First-principles data

DFT (PBEsol) run on 8H-SiC (space group #186), +2% (0001) biaxial strain finished: calculated band gap = 1.55 eV [experiment: unstrained SiC (8-layer polytype, P63mc): band gap = 2.8 eV (optical)]
DFT (PBE) run on SrBiNO2 (space group I4/mcm), at 7.5 GPa (remark: doubtful) finished: density of states within about 0.2 eV of the Fermi level = 0.305 states/eV per atom
DFT (r2SCAN) run on Ir (space group #227) finished: density of states within about 0.2 eV of the Fermi level = 1.622 states/eV per atom
DFT-LDA run on Si2GeSn (space group P3m1), +1% uniaxial strain along [0001] finished: volume = 23.7 Å³/atom